First-principles data

Crystal & Space group & Functional & Static dielectric constant ε0 & experiment \\
\hline
double perovskite NbLuSr2O6 & - & r²SCAN & 32 & - \\
PdNd2BaO5 & #127 & r²SCAN & 24 & - \\
barium zinc tantalate (Ba3ZnTa2O9) & #164 & r²SCAN & 35 & static permittivity 30.2 (perovskite, hexagonal cell, ceramic, at 12 GHz, sintered 1650 C, 2 h) \\
yttrium metaphosphate (YP3O9) & #9 & r²SCAN & 6 & - \\
fluoride garnet In2Li3Na3F12 & - & r²SCAN & 6 & - \\
Pt3CaO6 & #65 & r²SCAN & 15 & - \\
CrMnSb2O8 & #65 & r²SCAN+U and HSE06 & 11 & - \\
AgVS2O8 & #148 & r²SCAN+U and HSE06 & 14 & - \\
lanthanum tantalate (LaTaO4) & #15 & r²SCAN & 22 & LaTaO4 (monoclinic P21/c): static permittivity 21.2 (ceramic, 300 K, infrared reflectivity fit) \\
TiInF6 & #2 & r²SCAN+U and HSE06 & 6 & - \\
C6H12FeN8O8 & #2 & r²SCAN and r²SCAN+rVV10 & 5 & - \\
Sb2OSe2 & #12 & r²SCAN and r²SCAN+rVV10 & 61 & - \\